## tetragonal Fe2CoPt2 (I4mm, tetragonal)
r2SCAN results
electronic density of states near the Fermi level (within about 0.2 eV): 0.495 states/eV per atom
near-EF spin polarization: -54.96 %
largest single-site spin moment (m_max): 3.345 μB

## CrBi2S2Te2, 2D slab, +3% biaxial strain in its plane
SevenNet-l3i5 (machine-learned potential) results
E(ε) − E(0): 9.974 meV atom⁻¹
mean normal membrane stress (tension positive): 2.478 N/m

## trigonal PbBeS2 (P3m1, trigonal)
r2SCAN+rVV10 results
calculated E_gap: 0.9 eV

## monoclinic GeSi3 (Cm, monoclinic), -0.75% uniaxial strain along [100]
PBEsol results
volume per atom: 21 A^3/atom

## antifluorite magnesium plumbide, at 6 GPa
r2SCAN results
remark: doubtful: the gap is so narrow that the bands may be inverted
effective mass of electrons: 0.24 m₀
observed: Mg2Pb (Fm-3m) at ambient pressure: electron mass 0.04 m_e

## rhombohedral Ga2AlInO6 (R3, rhombohedral)
PBE results
softest optical mode frequency at q = 0 (negative if unstable): 142.5 cm^-1
relative permittivity εr (electronic contribution, averaged over directions): 4.309
long-wavelength refractive index n∞ averaged over polarisation directions: 2.076
birefringence (ne − no): -0.054

## BiScO3 (Pm-3m)
r2SCAN results
calculated E_gap: 1.1 eV

## PbSb2O6 (P-31m), +0.8% biaxial strain in the (10-10) plane
r2SCAN results
calculated E_gap: 2.6 eV
observed: PbSb2O6 (P-31m): optical gap 3.54 eV (taking the edge as indirect, at an unstated temperature, by diffuse reflectance, on a powder)

## orthorhombic CoNi3Si8 (Cmmm, orthorhombic)
PBE results
a-axis lattice constant: 7.652 Å
cell length b: 10.77 Å
lattice parameter c: 3.833 Å
ρ_calc: 4.831 g/cm³
mean nearest-neighbour (NN) spacing: 2.323 Å

## trigonal ZrTa2Si3 (P-3m1, trigonal)
MACE-MPA-0 (machine-learned potential) results
remark: without LO-TO splitting
ω_max(Γ): 351 cm^-1

## B27 titanium monosilicide
LDA results
a-axis lattice constant: 6.407 Å
cell length b: 3.597 Å
lattice parameter c: 4.931 Å
ρ_calc: 4.438 g/cm³
mean nearest-neighbour (NN) spacing: 2.453 Å
minimum distance from Ti to its nearest neighbors: 2.525 Å
observed: a = 6.55, b = 3.64, c = 4.99 Å (published cell of synthetic TiSi, on the paper's own axes), density 4.24 g/cm³ (orthorhombic)

## rhombohedral Al2AsSb (R3m, rhombohedral), +0.75% biaxial strain in the (0001) plane
PBE results
softest optical mode frequency at q = 0 (negative if unstable): 60.50 cm^-1

## tetragonal CuAl (P4/mmm, tetragonal)
PET-OMat-S (machine-learned potential) results
remark: doubtful: it relaxed to a cell whose proportions differ from the given one's by over 8%
elastic stiffness coefficient c44: 37.80 GPa
Voigt-Reuss-Hill Poisson ratio ν_VRH: 0.346
longitudinal wave speed cL in a polycrystal: 5.372 km/s
speed of sound (shear waves, polycrystal): 2.610 km/s
Debye temperature from elastic constants: 368.1 K

## rhombohedral Zn2NCl (R3m, rhombohedral), +2% biaxial strain in the (0001) plane, other dimensions held
PBE+D3 results
E(ε) − E(0): 7.905 meV atom⁻¹
mean biaxial stress (tension positive): 3.708 GPa

## HfSiO4 (F-43m)
PBEsol results
volume per atom: 23 A^3/atom
observed: HfSiO4 (I41/amd): volume 10.73 Å³/atom (diffraction)

## rhombohedral Mn2OS (R-3m, rhombohedral), spins ferromagnetic
PBE+U results
electronic density of states near the Fermi level (within about 0.4 eV): 0.127 states/eV per atom
near-EF spin polarization: 23.77 %
largest single-site spin moment (m_max): 4.446 μB

## tetragonal Mg2CdZnO4 (P4/mmm, tetragonal), -1.5% biaxial strain in the (100) plane, other dimensions held
MACE-MPA-0 (machine-learned potential) results
E(ε) − E(0): 5.418 meV atom⁻¹
mean biaxial stress (tension positive): -5.520 GPa

## monoclinic SnMgO2 (P21/m, monoclinic), -1.5% biaxial strain in the (001) plane
PBE+D3(BJ) results
volume per atom: 16 A^3/atom

## altaite (lead telluride), -2.4% uniaxial strain along [001]
PBE results
remark: without LO-TO splitting
ω_max(Γ): 69 cm^-1
observed: unstrained PbTe (rocksalt, Fm-3m): highest zone-centre phonon 31.46 cm⁻¹ (296 K, inelastic neutron scattering)

## NbReS4, 2D slab
PBE results
conduction band minimum below the vacuum level: 4.5 eV

## rhombohedral CdMnSeTe (R-3m, rhombohedral)
PBE results
remark: doubtful: it relaxed to a cell whose proportions differ from the given one's by over 8%
electronic density of states near the Fermi level (within about 0.2 eV): 0.287 states/eV per atom
near-EF spin polarization: 35.97 %
largest single-site spin moment (m_max): 4.813 μB

## tin disulfide (SnS2), 2D slab
PBE results
conduction band minimum below the vacuum level: 5.6 eV

## Cd5HgS3Se3 (Cm), +3% biaxial strain in the (001) plane
MACE-MPA-0 (machine-learned potential) results
E(ε) − E(0): 8.188 meV atom⁻¹
mean biaxial stress (tension positive): 1.538 GPa

## trigonal MgZnO2 (P3m1, trigonal), +2% biaxial strain in the (0001) plane
LAK results
volume per atom: 12 A^3/atom